BEEF-vdW, with its ensemble's spread gives L21 Pd$_{2}$ZrIn a heat of formation of -0.67 eV/atom.
r2SCAN predicts that RbPSe$_{6}$ [Pca2$_{1}$, #29] has a heat of formation of -0.42 eV/atom.
RPBE predicts that Ni2TiAl [Fm-3m] has a heat of formation of -0.61 eV/atom.
B3LYP predicts that chalcopyrite CuGaS$_{2}$ has a heat of formation of -0.75 eV/atom.
HSE06+D3 predicts that LiBa$_{4}$Ga$_{5}$Se$_{12}$ [P$\bar{4}$2$_{1}$c, #114] has a heat of formation of -1.45 eV/atom.
optB88-vdW predicts that hexagonal P$_{4}$O$_{10}$ [R3c, #161] has a heat of formation of -2.00 eV/atom. Experimentally, it has a formation enthalpy of -2984 kJ/mol (hexagonal, single crystal, 298.15 K, relative to white phosphorus).
PBE0 gives Cs$_{2}$AgSbCl$_{6}$ double perovskite a heat of formation of -1.40 eV/atom.
HSE06, corrected for spin-orbit coupling gives TlBiS$_{2}$ [R$\bar{3}$m, #166] a heat of formation of -0.29 eV/atom.
PBEsol predicts that CdI2-type TiCl$_{2}$ [P$\bar{3}$m1, #164] has a heat of formation of -1.56 eV/atom. Experiment gives TiCl2 (P-3m1) a formation enthalpy of -515.5 kJ/mol (assessment of solution and chlorination calorimetry).
B3LYP predicts that monazite SmPO$_{4}$ has a heat of formation of -3.22 eV/atom. As measured, SmPO4 (P21/c) has a formation enthalpy of -1966 kJ/mol (monazite, powder, 298.15 K, high temperature drop solution calorimetry).
vdW-DF3-opt2 gives ZrSe$_{3}$ [P2$_{1}$/m, #11] a heat of formation of -1.09 eV/atom.
HSEsol gives CuSCN [Pbca, #61] a heat of formation of 0.14 eV/atom.
RPA gives rocksalt CaSe [Fm$\bar{3}$m, #225] (r2SCAN+rVV10 optimized structure) a heat of formation of -2.29 eV/atom. In experiments on it, the formation enthalpy is -368.2 kJ/mol (B1, 298.15 K).
revPBE+D3 predicts that CoP$_{3}$ skutterudite has a heat of formation of -0.62 eV/atom. In experiments on it, the formation enthalpy is -48.9 kcal/mol (298 K).
PBEsol predicts that CuV$_{2}$S$_{4}$ [Fd$\bar{3}$m, #227] has a heat of formation of -0.83 eV/atom.
HSEsol predicts that Fe3Al [Fm-3m] has a heat of formation of -0.11 eV/atom. In the lab, it shows a formation enthalpy of -78 kJ/mol (assessed experimental data).
HSE06, corrected for spin-orbit coupling predicts that Cs$_{2}$CdSn$_{3}$Se$_{8}$ [P2$_{1}$2$_{1}$2$_{1}$, #19] has a heat of formation of -0.76 eV/atom.
r2SCAN+D3 gives Ba$_{3}$Gd$_{2}$P$_{4}$S$_{16}$ [Pbcn, #60] a heat of formation of -1.40 eV/atom.
r2SCAN predicts that Ba$_{3}$NiTa$_{2}$O$_{9}$ [P$\bar{3}$m1, #164] has a heat of formation of -3.05 eV/atom.
PBEsol gives KEuSiS4 [P21] a heat of formation of -1.32 eV/atom.
r2SCAN predicts that marcasite CrSb$_{2}$ has a heat of formation of -0.09 eV/atom.
optB86b-vdW predicts that C15 LaPt2 [Fd-3m] has a heat of formation of -1.10 eV/atom.
PBE0 predicts that zincblende BN has a heat of formation of -1.29 eV/atom. As measured, it has a formation enthalpy of -266.8 kJ/mol (cubic (c-BN), 298 K, fluorine combustion calorimetry).
r2SCAN0 gives ureyite (NaCrSi$_{2}$O$_{6}$) a heat of formation of -2.88 eV/atom.